| Crystal | Space group | System | Method | Remark | Result | measured |
|---|---|---|---|---|---|---|
| ordered W0.5Mo0.5S2 | No. 187 | - | GW (G0W0 from PBE) | - | calculated E_gap 1.28 eV | W0.5Mo0.5S2 (alloy, P63/mmc): band gap 1.4 eV (photoluminescence at ambient conditions) |
| orthorhombic tridymite (SiO2) | No. 20 | - | GGA-PBE | doubtful | hole effective mass (harmonic mean over directions) 2.392 m_e | - |
| NbScO4 | No. 115 | 3 GPa | GLLB-SC | - | calculated direct gap E_g,dir 4.321 eV | NbScO4 (P2/c): optical gap 4.8 eV (from a fit with excitons, not a Tauc plot, at room temperature, by diffuse reflectance, on a powder) |
| Zr5Hf2N7 | No. 12 | C2/m-ordered, unlike-pair fraction 33% | GGA-PBEsol | - | calculated E_gap 0.00 eV | - |
| GaAl4As4Sb | R3m | -2.4% biaxial strain in the (0001) plane | GGA-PBE | - | atomic volume 24.0 Å^3/atom | - |
| NiSi2 | No. 225 | +2.4% (001) biaxial strain | r²SCAN | - | DOS near E_F (about ±0.2 eV) 0.282 states/eV per atom; average Fermi velocity 7.350 10⁵ m/s | - |
| SnNiCuIn | No. 216 | in the AuCuNiSn lattice | GGA-PBEsol | - | DOS near E_F (about ±0.2 eV) 0.473 states/eV per atom; average Fermi velocity 7.164 10⁵ m/s; largest single-site spin moment (m_max) 0.000 Bohr magnetons | - |
| RbCsO | No. 216 | -0.5% (001) biaxial strain | GGA-PBE | - | atomic volume 29.3 Å^3/atom | - |
| ordered W0.25Mo0.75Te2 | No. 25 | - | rVV10 | without LO-TO splitting | highest Γ-point phonon frequency 272 cm-1 | - |
| MoVTaO8 | No. 1 | P1-ordered, unlike-pair fraction 80% | r²SCAN | doubtful: the cells may differ in a second way, such as a distortion that only some of them made, so their differences needn't come from the stated change | total energy with respect to the Cm-ordered phase -0.886 meV/atom | - |
| WMoTe4 | - | sheet | DFT-LDA | - | cell length a 3.458 Å; b 5.990 Å; ⟨d_NN⟩ 2.683 Å; vertical distance between the top and bottom atoms 3.590 Å | - |
| AlGaInN3 | No. 156 | - | revPBE | - | calculated direct gap E_g,dir 0.685 eV | - |